Computed values

DFT (r2SCAN) predicts that tetragonal YFe₂GeSi (I4mm, No. 107) (biaxially strained by +1.5% in the (001) plane) (remark: doubtful: it relaxed to a cell whose proportions differ from the given one's by over 8%; without LO-TO splitting) has a maximum zone-center phonon frequency (no LO-TO splitting) of 370 1/cm.

DFT (PBEsol) predicts that tetragonal Sc₃Ag₂Zn (P4/mmm, No. 123) (remark: without LO-TO splitting) has a maximum zone-center phonon frequency (no LO-TO splitting) of 209 1/cm.

HISS predicts that cubic CaPdAg₄ (F4̄3m, No. 216) (remark: without LO-TO splitting) has a maximum zone-center phonon frequency (no LO-TO splitting) of 243 1/cm.

hybrid DFT (HSE06) gives monoclinic Al₂GaB₂P₅ (Cm, No. 8) (under uniaxial strain of +3% in the [010] direction) (remark: without LO-TO splitting) a maximum zone-center phonon frequency (no LO-TO splitting) of 711 1/cm.

DFT (PBEsol) gives Fe3CoMn2 (P4/mmm) (at 5 GPa) (remark: doubtful; without LO-TO splitting) a maximum zone-center phonon frequency (no LO-TO splitting) of 289 1/cm.

DFT (PBEsol) predicts that tetragonal Cs₂CaH₂F₂ (I4/mmm, No. 139) (1 GPa) (remark: without LO-TO splitting) has a maximum zone-center phonon frequency (no LO-TO splitting) of 964 1/cm.

MACE-MPA-0 (machine-learned potential) predicts that trigonal MgBeSbH (P3m1, No. 156) (remark: without LO-TO splitting) has a maximum zone-center phonon frequency (no LO-TO splitting) of 1634 1/cm.

PET-OMAD-S (machine-learned potential) gives cubic Nb₃Te (Pm3̄n, No. 223) (remark: without LO-TO splitting) a maximum zone-center phonon frequency (no LO-TO splitting) of 246 1/cm.

DFT (PBEsol) gives orthorhombic Ba₂Hg₃Ga (Pmm2, No. 25) (remark: without LO-TO splitting) a maximum zone-center phonon frequency (no LO-TO splitting) of 141 1/cm.

MACE-MPA-0 (machine-learned potential) predicts that orthorhombic Cs₃TaS₂Se₂ (Fmm2, No. 42) (biaxially strained by +2% in the (001) plane) (remark: without LO-TO splitting) has a maximum zone-center phonon frequency (no LO-TO splitting) of 402 1/cm.

As measured, unstrained AgGaS2 (I-42d) has a highest zone-centre phonon of 368 cm⁻¹ (a transverse E mode). MACE-MPA-0 (machine-learned potential) gives chalcopyrite silver gallium disulfide (I4̄2d, No. 122) (under uniaxial strain of +2.4% in the [110] direction) (remark: without LO-TO splitting) a maximum zone-center phonon frequency (no LO-TO splitting) of 325 1/cm.

hybrid DFT (HSE06) gives tetragonal Y₂ScInO (P4/mmm, No. 123) (remark: without LO-TO splitting) a maximum zone-center phonon frequency (no LO-TO splitting) of 390 1/cm.

PET-OMat-S (machine-learned potential) predicts that cubic ZrNbV₄ (F4̄3m, No. 216) (remark: without LO-TO splitting) has a maximum zone-center phonon frequency (no LO-TO splitting) of 302 1/cm.

PET-MAD-S 1.6 (machine-learned potential) predicts that rhombohedral Sc₂GaAl₂N₅ (R3̄m, No. 166) (remark: without LO-TO splitting) has a maximum zone-center phonon frequency (no LO-TO splitting) of 749 1/cm.

DFT (r2SCAN) predicts that tetragonal FePt₂Ni (P4/mmm, No. 123) (remark: without LO-TO splitting) has a maximum zone-center phonon frequency (no LO-TO splitting) of 230 1/cm.

BLYP gives trigonal Ca₂H₃Br (P3̄m1, No. 164) (remark: without LO-TO splitting) a maximum zone-center phonon frequency (no LO-TO splitting) of 1020 1/cm.